DFT results

BiCdS2Br in C2/m by r²SCAN+rVV10 => bulk modulus 46 GPa
AgIn$_{3}$P$_{2}$Se$_{2}$ in P-4m2 by r²SCAN+rVV10 => bulk modulus 61 GPa
Ho$_{2}$NiAl$_{8}$ in P4/mmm by DFT (r2SCAN) => bulk modulus 94 GPa
ScPtCu$_{2}$ in Pmmn by DFT (r2SCAN) => bulk modulus 143 GPa
Ba$_{2}$GeN in Pnma by r²SCAN+rVV10 => bulk modulus 39 GPa
La$_{4}$Ir$_{2}$Cl in R-3m by DFT (r2SCAN) => bulk modulus 35 GPa
ThW$_{2}$Si$_{2}$C in P4/mmm by DFT (r2SCAN) => bulk modulus 213 GPa
Sr$_{2}$NiH$_{5}$ in I4mm by r²SCAN+rVV10 => bulk modulus 48 GPa
Hf$_{5}$N$_{4}$ in I4/m, spin polarisation off by DFT (r2SCAN) => bulk modulus 242 GPa
cubic perovskite BaPaO$_{3}$ by DFT (r2SCAN) => bulk modulus 125 GPa
Tl$_{4}$P$_{2}$O$_{7}$ in P-3m1 by DFT (r2SCAN) => bulk modulus 42 GPa
RhAg8 in I4/mmm by DFT (r2SCAN) => bulk modulus 115 GPa
Co$_{2}$BeSi in P4/mmm by DFT (r2SCAN) => bulk modulus 231 GPa
cubic Laves phase CaIr$_{2}$ by DFT (r2SCAN) => bulk modulus 180 GPa
Hf$_{2}$NbC$_{2}$ in C2/c by DFT (r2SCAN) => bulk modulus 196 GPa
Aurivillius-phase SrBi$_{2}$Nb$_{2}$O$_{9}$ in Cmc2$_{1}$ by DFT (r2SCAN) => bulk modulus 72 GPa
AgCu$_{8}$Mg$_{16}$In$_{7}$Se$_{32}$ in P1 by r²SCAN+rVV10 => bulk modulus 55 GPa
Ag8Hg3Ge4RuTe8S8 in C2 by r²SCAN+rVV10 => bulk modulus 46 GPa
HfZrC in C2/m by DFT (r2SCAN) => bulk modulus 130 GPa
1T-ZrSe$_{2}$ by r²SCAN+D4 => bulk modulus 30 GPa
ThIr$_{2}$ in Fd-3m by DFT (r2SCAN) => bulk modulus 216 GPa
K$_{3}$VO$_{4}$ in I-42m by DFT (r2SCAN) => bulk modulus 38 GPa
ScFe$_{10}$Si$_{2}$ in Immm by DFT (r2SCAN) => bulk modulus 149 GPa
LaZnGa in P6$_{3}$/mmc by r²SCAN+rVV10 => bulk modulus 68 GPa
Pr$_{2}$CoGa$_{4}$Si$_{2}$ in I4/mmm by DFT (r2SCAN) => bulk modulus 88 GPa
Mg(IO3)2 in P3 by r²SCAN+rVV10 => bulk modulus 42 GPa [experimental value: Mg(IO3)2 (P21): bulk modulus 22.2 GPa (powder, high-pressure XRD)]
Ag$_{2}$CuAsO$_{4}$ in P1 by DFT (r2SCAN) => bulk modulus 77 GPa
Cu3In in P63/mmc by r²SCAN+rVV10 => bulk modulus 132 GPa
chalcopyrite TlCuS2 in I-42d by r²SCAN+rVV10 => bulk modulus 68 GPa
ErMn2O5 in Pbam by r²SCAN+U => bulk modulus 181 GPa
Sc12Ni5Pb in Immm by DFT (r2SCAN) => bulk modulus 79 GPa
MnFe$_{2}$Ga$_{3}$ in Cmmm by DFT (r2SCAN) => bulk modulus 127 GPa